HISS predicts that a neutral germanium monovacancy (V$_{Ge}$) in CaCoPdGe$_2$ [I-4m2] (25-atom host supercell) has a D(E) averaged from about 0.4 eV below to about 0.4 eV above E$_F$ of 0.323 states/eV per atom, a DOS spin polarization near E$_F$ of 10.13 %, a total magnetization of the cell of 8.277 μB and a max. atomic spin moment m$_s$ of 1.890 μB.
r2SCAN+D3(BJ)-ATM predicts that a (001)-oriented LaAl$_3$O$_6$ surface [C2/c] (d$_{slab}$ = 10.9 Å) has a surface energy per unit area of 1.85 J/m^2.
r²SCAN predicts that a (110)-oriented Ca$_3$Mg$_2$Al surface [P4/mmm] (d$_{slab}$ = 5.4 Å) has a D(E) averaged from about 0.2 eV below to about 0.2 eV above E$_F$ of 0.969 states/eV per atom.
Experiment gives MgO2 (Pa-3) an optical gap of 4.41 eV (nanostructure, UV-Vis absorption). r²SCAN predicts that Ga substituting for Mg in MgO2 [Pa-3] (1 in 16) has a computed largest E$_g$ near the Fermi energy of 3.307 eV and a computed ε(lowest unoccupied) − ε(highest occupied) of 0.000 eV.
SOGGA gives UFeSi [Pnma] (remark: doubtful: it includes the strain energy of another functional's geometry) a formation energy of -0.51 eV per atom.
r²SCAN gives In3Au2SbP4 [Cm] a V/N of 20.9 Å3/atom.
r²SCAN gives zinc-site indium (In$_{Zn}$) in zinc molybdate [P2/c] (site fraction 1/4) a unit-cell parameter a of 4.724 Å, a cell parameter along the b axis of 5.758 Å, a c-axis lattice parameter of 4.929 Å, an average distance from the dopant site to its 6 nearest neighbors of 2.153 Å and a change in average atomic volume of 2.543 %.
PBEsol predicts that Ga substituting for Si in Sr2SiCN4 [C2/m] (1 in 4) has a total magnetization of the cell of 0.998 μB and a max. atomic spin moment m$_s$ of 0.246 μB.
r²SCAN gives Na$_2$CuAs [Cmcm] a unit-cell parameter a of 8.804 Å, a cell parameter along the b axis of 7.151 Å and a c-axis lattice parameter of 5.266 Å.
optB86b-vdW gives a (001)-oriented HfAuIn surface [Cmcm] (d$_{slab}$ = 8.4 Å) (remark: doubtful: it includes the strain energy of another functional's geometry) a surface energy per unit area of 1.46 J/m^2.
SevenNet-0+D3(BJ) (machine-learned potential) gives Ba$_2$CdZnO$_2$S$_2$ [P3m1] a formation energy of -1.79 eV per atom.
PBEsol predicts that a Bi atom occupying an Al lattice site in RuAl₂ [I4/mmm] (1 in 18) (remark: doubtful: the moment doesn't fit the electron count, so bands are partly filled on this k-mesh) has a spectral reflectance at 589 nm of 45.00 %, a refractive index n (λ = 589 nm) of 4.783, an extinction coefficient at 589 nm of 1.159, a refractive index n (λ = 193 nm) of 1.774 and an extinction coefficient at 193 nm of 2.994.